intermetallic Sc6IrIn5 (Immm) / r2SCAN / n(In 5p) per atom summed over filled states 2.5 / centroid of the occupied In 5p PDOS (EF = 0) -2.64 eV
calcium indium arsenide (CaIn2As) (Amm2) / r²SCAN+rVV10 / size of the As NMR quadrupolar coupling CQ 121 MHz / highest As NQR frequency 65.1 MHz
Ag2PdCr2O6 (C2/m) / r²SCAN+U / conduction-band effective mass 1.30 m_e
silver copper indium telluride (Ag3CuIn4Te8) (P-4) / r²SCAN+rVV10 / basal-plane hole effective mass 0.54 m_e / effective hole mass along the crystallographic c axis 0.55 m_e
intermetallic Zr4Co3Ni (Pmm2) / r2SCAN / density of electronic states at εF 0.77 per eV per atom
NaCeP2O7 (Pnma) / r²SCAN+U / n(Ce 5d) per atom summed over filled states 1.1 / mean energy of the filled cerium 5d states measured from the valence band edge -5.75 eV / n(Ce 4f) per atom summed over filled states 1.2 / mean energy of the filled cerium 4f states measured from the valence band edge -0.26 eV / n(P 3p) per atom summed over filled states 1.1 / mean energy of the filled phosphorus 3p states measured from the valence band edge -7.43 eV
Y4RhAl12 (Im-3m) / r2SCAN / mean Bader atomic volume of yttrium 15.9 Å3 / mean Bader atomic volume of rhodium 33.5 Å3 / mean Bader atomic volume of aluminum 18.5 Å3
Ni2CoTeO6 (R3) / r²SCAN+U shifted to the HSE06 gap / n(E ⊥ c) at 589 nm 2.12 / refractive index at 589 nm for light polarized along c 2.11
K2ReCl4F2 (I4/mmm) / HSE06 / calculated lowest direct bandgap 2.86 eV
C18H10BrFNNiS10 (P1) / r²SCAN+rVV10 / cell volume per atom 14.2 Å³ per atom [experimental value: volume 14.88 Å³/atom (296 K, diffraction)]
ScTa2B6 (P6/mmm) / r2SCAN / electronic density of states N(EF) with SO coupling 0.20 per eV per atom / cohesive energy per atom with spin-orbit coupling (SOC) 7.12 eV atom⁻¹
FrRb2Au3Sb2 (R-3m) / r²SCAN+rVV10 shifted to the HSE06 gap / refractive index extrapolated to infinite wavelength 2.95 / clamped-ion dielectric permittivity ε(∞) 8.68 / index of refraction at 589 nm 4.03 / static electronic birefringence 0.030 / 589 nm birefringence 0.028 / E_onset (direct absorption, α = 1/μm) 1.74 eV
GdCuGa3 (I4mm) / r2SCAN / elastic stiffness C11 143 GPa / elastic stiffness C12 46.7 GPa / elastic stiffness C13 83.2 GPa / elastic stiffness C33 129 GPa / elastic stiffness C44 55.9 GPa / elastic stiffness C66 58.4 GPa
NdCrAsO (P4/nmm) / r2SCAN / real part of the dielectric function at 633 nm 5.9 / imaginary part of the dielectric constant at a wavelength of 633 nm 5.5
intermetallic Y3Rh4Ga2 (C2/m) / r2SCAN / density of electronic states at εF 0.48 per eV per atom
intermetallic Zr2TaIr3 (Immm) / r2SCAN / electronic density of states N(EF) with SO coupling 0.32 per eV per atom / cohesive energy per atom with spin-orbit coupling (SOC) 7.19 eV atom⁻¹